DFT results

## 2H-WSe2 (P63/mmc)
GFN1-xTB (tight binding) results
electron band mass: 0.56 mₑ

## O2PbSeTi (P4/mmm), keeping the PbTiO2S lattice
PBE results
remark: doubtful
elastic stiffness constant C44: 26.92 GPa
ν (Hill average): 0.308
longitudinal wave velocity of the polycrystalline aggregate: 5.388 km s⁻¹
transverse sound velocity vt of the polycrystalline aggregate: 2.840 km s⁻¹
Debye temperature (elastic): 377.3 K

## NbSe2, sheet, +1.5% biaxial strain in its plane
LDA results
work function Φ: 5.83 eV

## ordered Hf0.75Zr0.25N (R-3m), +3% biaxial strain parallel to (10-10)
PBE results
remark: doubtful
total energy per atom referenced to zero strain: 30.52 meV/atom

## GePbSn2 (P3m1)
PBEsol results
atomic volume: 32.8 Å^3/atom

## LaNi2 (P6/mmm), keeping the LaAg2 lattice
LDA results
net spin moment: 0.00 μB per atom

## wurtzite CdS, under an applied pressure of 2 GPa
r2SCAN results
atomic volume: 24.6 Å^3/atom
measured: CdS (P63mc) at ambient pressure: volume = 25.12 Å³/atom (diffraction)

## AlN, +2% strain applied along the [11-20] axis
PBEsol results
wavenumber of the lowest-lying optical phonon at the Brillouin zone centre (negative if imaginary): 235.2 cm-1
average ε∞: 4.585
long-wavelength refractive index n∞ averaged over polarisation directions: 2.141
measured: unstrained AlN (P63mc): electronic permittivity = 4.6, refractive index = 2.1

## Al2TaTi (I4/mmm)
WC results
DOS near EF (about ±0.2 eV): 0.641 states/eV per atom
mean Fermi velocity ⟨vF⟩: 3.844 10⁵ m/s

## Au3NiSn4 (P-3m1)
MACE-MPA-0 (machine-learned potential) results
elastic stiffness constant C44: 25.78 GPa

## BSb (P-6m2)
PBE+D2 results
atomic volume: 20.9 Å^3/atom

## AlAsInN3 (P2_1)
PBE results
atomic volume: 13.7 Å^3/atom

## AlMg10Tl (C2), keeping the Mg10TlIn lattice
r2SCAN results
DOS near EF (about ±0.4 eV): 0.369 states/eV per atom

## Mg4GeSnO8 (P3m1)
rigid-ion Morse (force field) results
wavenumber of the lowest-lying optical phonon at the Brillouin zone centre (negative if imaginary): -98.91 cm-1

## BaO9Sr2Zr3 (P4/mmm)
HSE06 results
theoretical E_gap: 4.77 eV

## F3MoN3W (Cm), -1.2% biaxial strain parallel to (100)
PBEsol results
maximum first-shell N–neighbour separation r_max: 1.850 Å
lattice strain Δd/d0 of the (100) planes: 0.290 %

## Mg7SSeTe5 (Cm)
WC results
remark: doubtful
hole effective mass mh* harmonically averaged over directions: 0.742 mₑ

## IrScSi3 (I4mm)
MACE-MPA-0 (machine-learned potential) results
G_Hill: 39.24 GPa
VRH Young's modulus: 107.4 GPa
elastic stiffness constant C11: 161.0 GPa
elastic stiffness constant C12: 101.2 GPa
elastic stiffness constant C13: 117.5 GPa
elastic stiffness constant C33: 278.9 GPa

## Co5Ge2PdSi (Amm2)
PBEsol results
net spin moment: 0.46 μB per atom

## Mn2O7P2 (P2_1/c), -0.8% biaxial strain parallel to (001)
LDA results
remark: not the ground state
maximum first-shell Mn–neighbour separation r_max: 2.262 Å
lattice strain Δd/d0 of the (001) planes: 1.028 %

## SrCoO3 (Pm-3m), on the lattice of CaCoO3
PBEsol results
remark: doubtful
net spin moment: 0.48 μB per atom
measured: unstrained SrCoO3 (cubic perovskite, Pm-3m): saturation moment per atom = 0.5 μB

## Bi2O6Te (R-3)
MACE-MPA-0 (machine-learned potential) results
atomic volume: 16.4 Å^3/atom

## HgS3Zn2 (P3m1), -0.5% biaxial strain parallel to (0001)
Stillinger-Weber (force field) results
total energy per atom referenced to zero strain: 0.423 meV/atom
average in-plane stress (σxx + σyy)/2 (tensile > 0): -0.629 GPa

## NbO6ScSr2 (P4/mmm)
r2SCAN results
remark: doubtful
electron band mass: 0.46 mₑ